{"compound": "SrBi2S6", "space_group": "P-31m", "system": "+2% uniaxial strain along [1-100]", "method": "HSE06", "volume per atom [Å³ per atom]": 28.1}
{"compound": "CaSnO3", "space_group": "R-3", "method": "rigid-ion Morse (force field)", "volume per atom [Å³ per atom]": 13.4, "experiment": "volume = 13.29 Å³/atom (diffraction)"}
{"compound": "orthorhombic ScIn2AlN4", "space_group": "Amm2", "system": "under 8 GPa pressure", "method": "r2SCAN", "volume per atom [Å³ per atom]": 13.3}
{"compound": "cubic Pt7Cu", "space_group": "Fm-3m", "method": "HSE06", "volume per atom [Å³ per atom]": 14.8, "experiment": "volume = 14.77 Å³/atom (diffraction)"}
{"compound": "trigonal GaSc2In3N6", "space_group": "P3m1", "method": "PBEsol", "volume per atom [Å³ per atom]": 11.6}
{"compound": "tetragonal CdGa2SiAs4", "space_group": "I-42m", "method": "r2SCAN", "volume per atom [Å³ per atom]": 23.4}
{"compound": "MgBe2Se3", "space_group": "Cc", "method": "PET-OMat-S (machine-learned potential)", "volume per atom [Å³ per atom]": 20.2}
{"compound": "monoclinic PtTe5", "space_group": "P2/m", "method": "LDA", "volume per atom [Å³ per atom]": 27.6}
{"compound": "vacancy-ordered double perovskite Rb2WCl6", "space_group": "Fm-3m", "method": "LDA", "volume per atom [Å³ per atom]": 24.2, "experiment": "volume = 27.42 Å³/atom (293 K, diffraction)"}
{"compound": "vacancy-ordered double perovskite Rb2TiCl6", "space_group": "Fm-3m", "method": "PBEsol", "volume per atom [Å³ per atom]": 26.9, "experiment": "volume = 27.13 Å³/atom (diffraction)"}
{"compound": "MgTaIr2", "space_group": "Pmmm", "method": "MS-B86bl", "volume per atom [Å³ per atom]": 15.4}
{"compound": "monoclinic Au3NbSe2STe", "space_group": "Cm", "method": "LDA", "volume per atom [Å³ per atom]": 25.8}
{"compound": "NaGeSb", "space_group": "P63mc", "system": "+1% biaxial strain in the (0001) plane", "method": "HSE06", "volume per atom [Å³ per atom]": 28.4}
{"compound": "rhombohedral AlB4P3As2", "space_group": "R3m", "method": "revPBE0", "volume per atom [Å³ per atom]": 14.1}
{"compound": "triclinic InGaAl2AsPSb2", "space_group": "P1", "method": "r2SCAN", "volume per atom [Å³ per atom]": 26.6}
{"compound": "rhombohedral Sc2SeTe", "space_group": "R-3m", "method": "PET-OMat-S (machine-learned potential)", "volume per atom [Å³ per atom]": 23.1}